## CoGeNi<sub>3</sub>Si<sub>3</sub> (Pm), external pressure of 6 GPa
r2SCAN+rVV10 results
density of states within about 0.2 eV of the Fermi level: 0.247 states/eV per atom

## Li2TaNbO6 (R3), +1.5% biaxial strain in the (0001) plane
SevenNet-l3i5 (machine-learned potential) results
volume: 12 Å³/atom

## RhRu<sub>3</sub> (P-6m2), in the Ru<sub>3</sub>Co lattice
DFT (PBE) results
calculated band gap: 0.0 eV

## NiPS<sub>3</sub>, 2D form
DFT (PBE) results
remark: not the ground state
magnetic moment: 0.4 μB/atom

## HfN (Fm-3m), in the NbN lattice
DFT (PBE) results
density of states within about 0.2 eV of the Fermi level: 0.283 states/eV per atom
mean Fermi velocity: 11.48 10⁵ m/s

## S<sub>4</sub>Se<sub>2</sub>Zr<sub>3</sub> (P-1), +1% equibiaxial strain in (001), other strain components zero
PBE+D3(BJ) results
hole mass (harmonic mean over directions): 0.543 m_e
energy relative to the unstrained cell: 1.701 meV/atom
mean in-plane stress, positive in tension: 1.469 GPa

## HfN<sub>3</sub>Zr<sub>2</sub> (P-3m1)
MACE-MPA-0 (machine-learned potential) results
elastic constant C44: 152.1 GPa
Poisson's ratio (Hill average): 0.286
longitudinal speed of sound in a polycrystal: 6.824 km/s
transverse speed of sound in a polycrystal: 3.738 km/s
elastic Debye temperature: 541.2 K

## AlGaO<sub>4</sub>Zn (R3m), shear strain of +2.25% between the [11-20] and [1-100] directions
DFT (LDA) results
energy relative to the unstrained cell: 0.758 meV/atom
shear stress: 1.055 GPa

## potarite (PdHg) (P4/mmm), +1.5% biaxial strain in the (001) plane
DFT (PBE) results
lattice constant a: 3.130 Å
lattice constant c: 3.732 Å
density: 13.94 g/cm³
mean distance to the nearest neighbour: 2.895 Å
shortest distance from Pd to its first shell of neighbours: 2.895 Å
longest distance from Pd to its first shell of neighbours: 3.130 Å
experiment: unstrained PdHg (AuCu type, P4/mmm): a = 3.026, c = 3.702 Å; unstrained PdHg (potarite, tetragonal, P4/mmm): density = 15.09 g/cm³ (from X-ray cell)

## AlB<sub>2</sub>Re<sub>2</sub> (Cmmm)
AM05 results
remark: doubtful: it includes the strain energy of another functional's geometry
formation energy: -0.3 eV/atom

## kyawthuite (BiO<sub>4</sub>Sb), shear strain of +3.6% between the [010] and [001] directions
MACE-MPA-0 (machine-learned potential) results
energy relative to the unstrained cell: 5.135 meV/atom
shear stress: 3.264 GPa

## Ca<sub>2</sub>LiO<sub>6</sub>Os (Fm-3m)
DFT (PBE) results
lattice constant a: 7.718 Å
density: 5.393 g/cm³
mean distance to the nearest neighbour: 2.060 Å
shortest distance from Ca to its first shell of neighbours: 2.729 Å
longest distance from Ca to its first shell of neighbours: 2.729 Å

## Hf5NbN6 (P2/m)
DFT (r2SCAN) results
density of states within about 0.4 eV of the Fermi level: 0.280 states/eV per atom

## SrCaHf2O6 (P4mm)
MACE-MPA-0+D3(BJ) (machine-learned potential) results
remark: without LO-TO splitting
highest zone-center phonon: 812 cm-1

## As<sub>3</sub>Ga<sub>2</sub>In (Imm2)
PBE0 results
calculated smallest direct gap: 1.833 eV

## MoRu<sub>5</sub> (P-3m1)
DFT (PBEsol) results
density of states within about 0.4 eV of the Fermi level: 0.884 states/eV per atom

## NbMo2 (P-3m1), +4.5% shear strain between [1-100] and [0001]
PET-OMat-S (machine-learned potential) results
energy relative to the unstrained cell: 10.46 meV/atom
shear stress: 4.512 GPa

## O<sub>6</sub>PbSr<sub>2</sub>Zr (Fm-3m), external pressure of 7.5 GPa
DFT (PBEsol) results
volume: 14 Å³/atom

## Ge<sub>2</sub>S<sub>7</sub>SeSn<sub>2</sub> (P3m1), external pressure of 2 GPa
PET-OMAD-S+D3(BJ) (machine-learned potential) results
volume: 19 Å³/atom

## FeGe<sub>2</sub>O<sub>8</sub>Rb<sub>6</sub> (P-1)
DFT (r2SCAN) results
magnetic moment: 0.2 μB/atom

## CN<sub>2</sub>Zr<sub>3</sub> (P-3m1), (11-20) biaxial strain, ε = -1.5%
DFT (PBEsol) results
density of states within about 0.2 eV of the Fermi level: 0.292 states/eV per atom
energy relative to the unstrained cell: 9.238 meV/atom
mean in-plane stress, positive in tension: -8.341 GPa

## Al<sub>3</sub>InO<sub>6</sub> (C2/m)
DFT (PBEsol) results
remark: doubtful
hole mass (harmonic mean over directions): 1.347 m_e

## cinnabar-type HgSe, (0001) biaxial strain, ε = +0.75%
HSEsol results
calculated smallest direct gap: 1.276 eV
experiment: unstrained HgSe (F-43m): band gap = 0.0 eV (zero-gap material)

## Ga<sub>4</sub>N<sub>3</sub>P (P-43m)
DFT (r2SCAN) results
volume: 13 Å³/atom

## CdCl<sub>2</sub> (R-3m)
r2SCAN+D3(BJ)-ATM results
volume: 25 Å³/atom
experiment: volume = 24.94 Å³/atom (diffraction)

## Ba<sub>2</sub>O<sub>9</sub>SrZr<sub>3</sub> (Cmmm)
MACE-MPA-0 (machine-learned potential) results
remark: without LO-TO splitting
highest zone-center phonon: 763 cm-1

## O<sub>6</sub>Sc<sub>3</sub>Y (R3), (11-20) biaxial strain, ε = +4.5%
DFT (PBE) results
energy relative to the unstrained cell: 35.18 meV/atom
mean in-plane stress, positive in tension: 9.534 GPa

## Ge4SSe2Te (Pmm2)
DFT (PBEsol) results
volume: 22 Å³/atom

## AlO<sub>4</sub>Ta (P-4m2)
GW (G₀W₀@PBE) results
calculated band gap: 4.6 eV

## AsIn<sub>3</sub>PSb (Imm2), (100) biaxial strain, ε = -0.75%
DFT (PBE) results
energy relative to the unstrained cell: 0.974 meV/atom
mean in-plane stress, positive in tension: -0.696 GPa

## NbS<sub>8</sub>W<sub>3</sub> (P-6m2)
GFN1-xTB (tight binding) results
volume: 17 Å³/atom

## PtW<sub>3</sub> (P2/m)
SCAN results
calculated band gap: 0.0 eV